DFT-HSE06 gives a neutral Pb vacancy defect (Vac_Pb) (site 2 of 2) in MgPb2SnTe4 in #10 (32-atom simulation cell) a calculated largest E_g near the Fermi energy of 0.547 eV and a calculated HOMO-LUMO gap of 0.000 eV.
DFT-HSE06 predicts that substitutional Cl on the I site (Cl_I) in Cs5Br3I2 in #12 (1/6 substitution) has a calculated largest E_g near the Fermi energy of 4.897 eV and a calculated HOMO-LUMO gap of 4.897 eV.
DFT-HSE06 gives Cs5F4Cl in #12 a calculated largest E_g near the Fermi energy of 6.615 eV and a calculated HOMO-LUMO gap of 6.615 eV.
DFT-HSE06 gives a neutral Ag vacancy defect (Vac_Ag) in SrAg2Te2 in #139 (25-atom simulation cell) a calculated largest E_g near the Fermi energy of 1.385 eV and a calculated HOMO-LUMO gap of 0.000 eV.
DFT-HSE06 predicts that substitutional Mn on the Pb site (Mn_Pb) in lead diselenide in #140 (1/8 substitution) has a calculated largest E_g near the Fermi energy of 0.485 eV, a calculated HOMO-LUMO gap of 0.485 eV, a M_tot per cell of 5 Bohr magnetons and a largest local magnetic moment (spin contribution) of 4.551 Bohr magnetons.
DFT-r2SCAN predicts that a neutral In vacancy in InScN2 in Pmc21 (32-atom cell) has a calculated largest E_g near the Fermi energy of 1.005 eV and a calculated HOMO-LUMO gap of 0.353 eV.
rVV10 predicts that a neutral Se-on-S antisite defect (Se_S) (site 3 of 3) in Ge8S3Se4Te in #6 (32-atom simulation cell) has a calculated largest E_g near the Fermi energy of 0.802 eV and a calculated HOMO-LUMO gap of 0.802 eV.
DFT-HSE06 gives Al7As5Sb2 in Imm2 a calculated largest E_g near the Fermi energy of 1.272 eV and a calculated HOMO-LUMO gap of 1.272 eV.
GW (G₀W₀@r2SCAN) gives substitutional Pt on the Si site (Pt_Si) in reidite (zirconium(IV) silicate) (1/8 substitution) a calculated largest E_g near the Fermi energy of 3.635 eV and a calculated HOMO-LUMO gap of 3.635 eV. When undoped ZrSiO4 (I41/amd) is measured, the band gap is 7.1 eV (estimate from synchrotron-excited luminescence spectra).
DFT-HSE06 gives a neutral native Al interstitial (Al_i) in InAl3N4 in #38 (32-atom simulation cell) a calculated largest E_g near the Fermi energy of 1.875 eV and a calculated HOMO-LUMO gap of 0.000 eV.
DFT-HSE06 gives Zr3GeO8 in #121 a calculated largest E_g near the Fermi energy of 5.735 eV and a calculated HOMO-LUMO gap of 5.735 eV.
HSE06+D3(BJ) predicts that BiSbSe3 in #31 has a calculated largest E_g near the Fermi energy of 1.237 eV and a calculated HOMO-LUMO gap of 1.237 eV.